Computed values

| Compound | Space group | Case | experiment | Functional | Remark | Result |
|---|---|---|---|---|---|---|
| (11-20) In2Ga2PAs3 surface | R3m, No. 160 | 6.1 Å film | - | LDA | - | γ_surf 0.7 J m⁻² |
| tetragonal RbFe2As2 | I4/mmm | substitutional potassium impurity at the rubidium site, 1 of 5 replaced | - | SevenNet-l3i5 (machine-learned potential) | - | substitution energy 0.0 eV |
| (10-10) ZrMo2N3 surface | P6_322, No. 182 | 8.7 Å film | - | LDA | - | γ_surf 2.6 J m⁻² |
| (11-20) wurtzite InAs surface | P6_3mc, No. 186 | 6.4 Å film | InAs (F-43m): surface energy 0.43 J/m² (single crystal, (110) face, indentation) | PET-OMat-S (machine-learned potential) | - | γ_surf 0.4 J m⁻² |
| RuAl | P4/mmm, No. 123 | Ga substituting for Al (Ga_Al), under -2.4% of biaxial strain in the (001) plane, 1 in 16 | - | PBEsol | - | density of states within about 0.4 eV of the Fermi energy 0.704 states/eV per atom |
| (11-20) α-Bi surface | - | 11.5 Å film | Bi (R-3m): work function 4.23 eV (photoelectric) | PBE | - | WF 4.2 eV |
| (10-10) WTiC2 surface | R-3m, No. 166 | 4.4 Å film | - | LDA | - | γ_surf 4.1 J m⁻² |
| (110) β-HgS surface | - | 16.7 Å film | HgS (phase not stated): ionisation energy 5.9 eV (photoelectric threshold) | vdW-DF-cx | - | E_vac − E_VBM 5.6 eV |
| (110) YCu surface | Pm-3m, No. 221 | 14.7 Å film | - | PBEsol | - | WF 3.3 eV |
| ScBiSb2Se3Te3 | Pm, No. 6 | - | - | PBE | - | average bond length from Bi to its 6 closest atoms 3.079 angstrom; average bond length from Sc to its 6 closest atoms 2.872 angstrom |
| (010) Al2AsN surface | Cm, No. 8 | 7.1 Å film | - | PBEsol | - | γ_surf 0.6 J m⁻² |
| tetragonal SnO | - | two-dimensional crystal, 2 layers | bulk SnO (P4/nmm): smallest direct gap 2.27 eV | r2SCAN | - | calculated E_g^dir 2.552 eV |
| (100) ε-Ti2N surface | P4_2/mnm, No. 136 | 12.4 Å film | - | LDA | - | WF 3.5 eV |
| In2SeS | Pm | sheet, 2 layers | - | r2SCAN+D3(BJ) | - | harmonic mean of the directional hole effective masses 4.226 m₀ |
| FeCo6 | R-3, No. 148 | - | - | PBEsol | - | cell length a 6.501 angstrom; c-axis length 6.022 angstrom; density 9.254 g/cm³; mean nearest-neighbour distance 2.435 angstrom; average bond length from Fe to its 12 closest atoms 2.466 angstrom |
| SnGeSe4 | I-4 | neutral Sn vacancy, under +0.8% of biaxial strain in the (001) plane, 30-atom cell, from the pure elements | - | PBEsol+D3 | - | ΔE_f 2.6 eV |
| AgSe | F-43m | (110) surface, 12.4 Å film | - | PBE | - | density of states within about 0.2 eV of the Fermi energy 0.921 states/eV per atom |
| ScAg2Al | Fm-3m | - | volume 17.68 Å³/atom (diffraction) | MACE-MPA-0 (machine-learned potential) | - | cell volume per atom 18 A^3/atom |
| CuAl3 | P-3m1, No. 164 | Ga substituting for Al (Ga_Al) (next to 9 Al and 3 Cu), 1 in 27 | - | PBEsol | - | density of states within about 0.4 eV of the Fermi energy 0.316 states/eV per atom |
| SnSiO4 | P2_1, No. 4 | - | - | MACE-MPA-0 (machine-learned potential) | - | cell volume per atom 16 A^3/atom |
| tetragonal spinel ZnMn2O4 | - | neutral Zn vacancy (V_Zn), 28-atom cell | - | PBE+U | not the ground state | total spin magnetic moment of the cell 30 μB; maximum site-projected spin moment 3.905 μB |
| SnGeSi4 | P-1, No. 2 | - | - | GFN1-xTB (tight binding) | - | cell volume per atom 24 A^3/atom |
| Ga2AlPAs2 | Cm | (010) surface, 7.9 Å film | - | r2SCAN | - | γ_surf 0.8 J m⁻² |
| (001) monoclinic HfO2 surface | P2_1/c, No. 14 | 7.8 Å film | - | optB88-vdW | - | γ_surf 1.9 J m⁻² |